Calculated properties

Crystal & System & experimental value & Method & V/N [Å³ per atom] \\
\hline
bcc Ta & under 6 GPa & Ta (Im-3m) at ambient pressure: volume 18.01 Å³/atom (diffraction) & PET-MAD-S 1.6 (machine-learned potential) & 17.4 \\